First-principles data

compound	symmetry	system	lab value	method	V/N [Å3/atom]
titanium(II) sulfide	P6̄m2	+2% uniaxial strain parallel to [0001]	unstrained TiS (R-3m): volume 14.86 Å³/atom (diffraction)	PET-OMAD-S (machine-learned potential)	14